IrPtO4 (Cmmm) / MACE-MPA-0 (machine-learned potential) / mean atomic volume 11 Å3/atom
ordered Zr0.2Ti0.8N (#87), +1.2% uniaxial strain parallel to [100] / GFN1-xTB (tight binding) / mean atomic volume 9 Å3/atom
alpha′-Ga2S3 (#9), +4.5% [100]/[010] shear strain / MACE-MPA-0 (machine-learned potential) / strain energy per atom 3.072 meV per atom / shear stress τ 0.947 GPa
Au1 Cu1 Ga2 O4 (#187) / GGA-PBEsol / mean atomic volume 11 Å3/atom
Cu5F3Cl2 (R-3m), at 3 GPa / r²SCAN / electronic DOS in a window of about ±0.2 eV centered on the Fermi energy 0.417 states/eV per atom
ordered Ta0.8Nb0.2N (#187) / r²SCAN / electronic DOS in a window of about ±0.2 eV centered on the Fermi energy 0.030 states/eV per atom
ordered Hf0.25Zr0.75N (#166) / GGA-PBEsol / mean atomic volume 12 Å3/atom
Ir2CoAl3 (C2/m), +2.4% uniaxial strain along [010] / SevenNet-0 (machine-learned potential) / mean atomic volume 13 Å3/atom
Ba2 Cr1 Mn1 O6 (#123) / MACE-MPA-0 (machine-learned potential) (remark: without LO-TO splitting) / highest Γ-point phonon frequency 542 cm^-1
Mg1 Zn2 (#15) / revTPSS / electronic DOS in a window of about ±0.2 eV centered on the Fermi energy 0.260 states/eV per atom
Al2InGa3As6 (P31m), +1.6% biaxial strain in the (0001) plane, other dimensions held / GGA-PBEsol / strain energy per atom 6.049 meV per atom / average in-plane normal stress (+ tensile, − compressive) 2.482 GPa
Nd1 Ni2 Sn2 (#129) / GGA-PBE / ΔH_f -0.5 eV per atom
rutile SnO2 (#136), +3% uniaxial strain parallel to [001] / LDA / mean atomic volume 12 Å3/atom; vs experimental value: unstrained SnO2 (P42/mnm): volume = 11.97 Å³/atom (diffraction)
Cs1 In1 O1 S1 (#25), at a pressure of 3 GPa / GGA-PBE / mean atomic volume 26 Å3/atom
ordered RuGe0.25Si0.75 (#146) / HSE / calculated electronic band gap 0.6 eV
La2ZnZrO6 (R-3) / GGA-PBEsol / density 6.725 g/cm^3 / nearest-neighbor distance averaged over all atoms 2.131 angstrom / lattice constant a 5.761 angstrom / cell length c 13.67 angstrom / ⟨d_NN⟩ (Zr site, 6-fold coordination) 2.076 angstrom
Hg1 Mn1 Te2 (#115), (001) biaxial strain, ε = +0.75% / GGA-PBE / mean atomic volume 34 Å3/atom
Cl1 N1 Zn2, sheet / WC (remark: doubtful) / IP 4.1 eV
Nb1 Se6 Te2 W3 (#6), +0.8% uniaxial strain parallel to [010] / PBE+D3(BJ) / distance from Te to its farthest first-shell neighbor 2.767 angstrom / mean ε_trans -0.136 %
LaCu2Ge2 (I4/mmm) / LDA (remark: doubtful: it includes the strain energy of another functional's geometry) / ΔH_f -0.6 eV per atom
Ge1 O6 Si2 (#5), -1% uniaxial strain parallel to [100] / GGA-PBE / lattice constant a 8.714 angstrom / b 5.009 angstrom / cell length c 5.599 angstrom / density 3.055 g/cm^3 / nearest-neighbor distance averaged over all atoms 1.656 angstrom / minimum first-shell distance around O 1.638 angstrom
BaCaTi2O6 (Fm-3m) / vdW-DF-cx / calculated electronic band gap 1.8 eV
SrTl (Pm-3m) / GGA-PBEsol / lattice constant a 4.024 angstrom / density 7.441 g/cm^3 / nearest-neighbor distance averaged over all atoms 3.485 angstrom / minimum first-shell distance around Tl 3.485 angstrom / distance from Tl to its farthest first-shell neighbor 3.485 angstrom; vs experimental value: a = 4.038 Å (B2)
BaCdMn2O6 (P-6m2) / LDA / maximum site-projected spin moment 2.570 μ_B
AlB2-type WB2 (P6/mmm) / PET-OMAD-S (machine-learned potential) / lowest zone-centre optic mode frequency (negative when imaginary) 246.0 cm^-1
Hf1 Mo1 Te4, sheet, ε_biax = +1.6% in plane / r²SCAN (remark: doubtful: the cells may differ in a second way, such as a distortion that only some of them made, so their differences needn't come from the stated change) / work function 5.4 eV
hexagonal K3Bi (#194) / PW91 (remark: doubtful: the gap is so narrow that the bands may be crossed or inverted) / calculated electronic band gap 0.1 eV
Sn2S3Te (P3m1) / PET-OMat-S (machine-learned potential) (remark: doubtful: it includes the strain energy of another functional's geometry) / ΔH_f 0.0 eV per atom
Al2 Cu3 Ni2 (#160) / EAM (force field) (remark: doubtful: it relaxed to a cell whose proportions differ from the given one's by over 8%) / lowest zone-centre optic mode frequency (negative when imaginary) 31.57 cm^-1
ordered Ga0.5Al0.5As0.5Sb0.5 (#25), (001) biaxial strain, ε = -2% / GGA-PBE / strain energy per atom 6.414 meV per atom / average in-plane normal stress (+ tensile, − compressive) -1.926 GPa
As1 C1 Na1 Ti2 (#99), at the lattice parameters of NaTi2CP / GGA-PBEsol (remark: doubtful) / electronic DOS in a window of about ±0.2 eV centered on the Fermi energy 0.439 states/eV per atom
TaNbWC3 (P3m1) / PET-OMat-S (machine-learned potential) / mean atomic volume 11 Å3/atom